DFT results

PBE predicts that Cu5NiO8 (space group R-3m) has an atomic volume of 10.3 Å^3/atom.

WC predicts that Ge₄NbTi (space group F222, #22) has an atomic volume of 15.8 Å^3/atom.

PBE predicts that LiNa₃Nb₂O₁₂Ta₂ (space group Cm, #8) has an atomic volume of 16.4 Å^3/atom.

r2SCAN gives In (space group I4/mmm) an atomic volume of 26.7 Å^3/atom. Experimentally, In (I4/mmm) has a volume of 26.14 Å³/atom (diffraction).

PET-OMat-S (machine-learned potential) predicts that AgAlCo₄Ta₂ (space group Cmmm, #65) has an atomic volume of 13.5 Å^3/atom.

PET-MAD-S 1.6 (machine-learned potential) predicts that HfTa (space group R3̄m, #166) has an atomic volume of 20.3 Å^3/atom.

PET-OMAD-S (machine-learned potential) predicts that rocksalt cadmium telluride (space group Fm3̄m, #225) has an atomic volume of 26.9 Å^3/atom. When CdTe (F-43m) is measured, the volume is 34.01 Å³/atom (diffraction).

PBEsol gives HfSi₈Ta₂Ti₄V (space group Cmmm, #65) an atomic volume of 14.7 Å^3/atom.

SevenNet-0 (machine-learned potential) predicts that CaSb₂Zn₂ (space group P3̄m1, #164) has an atomic volume of 26.3 Å^3/atom. In the lab, CaSb2Zn2 (P-3m1) shows a volume of 25.50 Å³/atom (diffraction).

PBE gives InN₃ScY (space group Imm2, #44) an atomic volume of 13.1 Å^3/atom.

PET-OMat-S (machine-learned potential) predicts that FeGa₃O₆ (space group R3, #146) has an atomic volume of 10.2 Å^3/atom.

PBE predicts that Ag₂Cu₂OS (space group Cmm2, #35) has an atomic volume of 19.1 Å^3/atom.